DFT results

Measurements on unstrained UAsTe (I4/mmm) find a saturation moment per atom of 0.43 μB (magnetization). We ran MS0 on tetragonal UAsTe (space group No. 129) (+1.5% biaxial strain in the (001) plane) and found that its net magnetic moment μ is 0.82 μB/atom.

When orthorhombic FePd4Au (space group No. 47) (spins 90° spiral) is calculated with r2SCAN, the net magnetic moment μ is 0.00 μB/atom.

We ran r2SCAN on BaAg2MnTe4 (space group I222) and found that its net magnetic moment μ is 0.47 μB/atom.

We ran PBEsol on hexagonal YFe3Ni2 (space group No. 191) and found that its net magnetic moment μ is 1.20 μB/atom.

When CsCl-type FeAl (+2% uniaxial strain along [110], other dimensions held) is calculated with HSE06 (remark: doubtful: the cells may be in different spin or electronic states, so their differences needn't come from the stated change), the net magnetic moment μ is 1.19 μB/atom.

We ran PBEsol on tetragonal MnCo2Fe9 (space group No. 123) (remark: doubtful) and found that its net magnetic moment μ is 0.35 μB/atom.

When tetragonal Ni3Pt4Cu (space group No. 123) (+3% uniaxial strain along [001]) is calculated with LDA, the net magnetic moment μ is 0.35 μB/atom.

When FeCo2Zn (space group Fm-3m) is calculated with SCAN, the net magnetic moment μ is 1.39 μB/atom.

When tetragonal V2Fe2PtNi3 (space group No. 107) (on the lattice of Mn2Fe2PtNi3) is calculated with LDA, the net magnetic moment μ is 0.70 μB/atom.

When tetragonal Ce2AsCl2I (space group No. 99) (+2% uniaxial strain along [001]) is calculated with optB86b-vdW, the net magnetic moment μ is 0.31 μB/atom.

We ran r2SCAN on orthorhombic Gd4PtHg2Ga (space group No. 47) (-2.25% uniaxial strain along [010], other dimensions held) and found that its net magnetic moment μ is 3.68 μB/atom.

In experiments on CoPt (P4/mmm), the net moment is 1.2 μB/atom. We ran v2-sregTM on L10 CoPt (space group No. 123) and found that its net magnetic moment μ is 1.13 μB/atom.

When tetragonal RuPt6Ni (space group No. 123) (on the lattice of RuIr6Ni) is calculated with LDA (VWN) (remark: doubtful), the net magnetic moment μ is 0.00 μB/atom.

When cubic CuMn2Se4 (space group No. 227) (spins parallel) is calculated with HSE06, the net magnetic moment μ is 1.00 μB/atom.

We ran PBE0 on orthorhombic Cr2OSBr2 (space group No. 59) (at 1.5 GPa) and found that its net magnetic moment μ is 1.00 μB/atom.

When cubic Ti2PdAg (space group No. 225) is calculated with r2SCAN+SOC, the net magnetic moment μ is 0.59 μB/atom.